In experiments on MnPt5P (P4/mmm), the ordered moment is 3.051 μB (for Mn, 9 K, powder neutron diffraction). When MnPt5P [P4/mmm] is calculated with r2SCAN+rVV10, the density of states within about 0.4 eV of the Fermi level is 0.408 states/eV per atom, the spin polarisation near the Fermi level is 21.91 % and the largest spin moment on one atom is 4.273 μB. We ran PET-OMAD-S (machine-learned potential) on a (110) slab of tantalum iridium silicide TaIrSi [Pnma, #62] (6.5 Å film) and found that its surface energy is 2.78 J/m2. When Ir incorporated on the Cu sublattice in stannite Cu2ZnSnSe4 (1 in 8) is calculated with HSE06 (remark: doubtful: the moment doesn't fit the electron count, so bands are partly filled on this k-mesh), the theoretical gap between filled and empty levels is 0.000 eV, the net spin moment of the cell is 1.236 μB and the largest spin moment on one atom is 0.712 μB. When Ge incorporated on the P sublattice in In2GaPAs2 [P1, #1] (1 in 6) is calculated with HSE06 (remark: doubtful: it includes the strain energy of another functional's geometry), the substitution energy is 1.75 eV. When Sn incorporated on the Sb sublattice in scandium titanium bismuth antimonide Sc2Ti2BiSb [I4mm, #107] (1 in 5) is calculated with PBEsol, the density of states within about 0.4 eV of the Fermi level is 1.137 states/eV per atom. We ran PET-OMat-S (machine-learned potential) on ordered Hf0.5Ti0.5NbCoSi2 [Cm, #8] and found that its energy of formation is -0.75 eV/atom. We ran HSE06 on the (110) surface of ScZrNi2 [Fm-3m] (8.9 Å film) and found that its theoretical band gap is 0.00 eV. When vanadium incorporated on the Ta sublattice in a sheet of Hf2TaS3Se3 (14.3% V) is calculated with PBEsol, the height between the outermost atoms is 3.117 Å, the mean distance from the doped site to its 6 nearest neighbours is 2.510 Å and the change in area per atom is 0.282 %. When a (100) slab of intermetallic Ag4Al7 [C2/m, #12] (9.1 Å film) is calculated with HSE12s, the work function is 3.84 eV. When neutral antisite Fe on the Rh sublattice in intermetallic CrFe4Rh [F-43m, #216] (24-atom cell, from the pure elements) is calculated with r²SCAN (remark: doubtful), the defect formation energy is 0.68 eV. We ran r²SCAN on the (001) surface of K2NbCl2Br4 [C2/m] (11.8 Å film) and found that its density of states within about 0.2 eV of the Fermi level is 1.113 states/eV per atom. We ran GW (G0W0@HSE06) on the potassium gold selenide KAuSe [Cmcm, #63] and found that its theoretical widest gap near the Fermi level is 3.119 eV and its theoretical gap between filled and empty levels is 3.119 eV.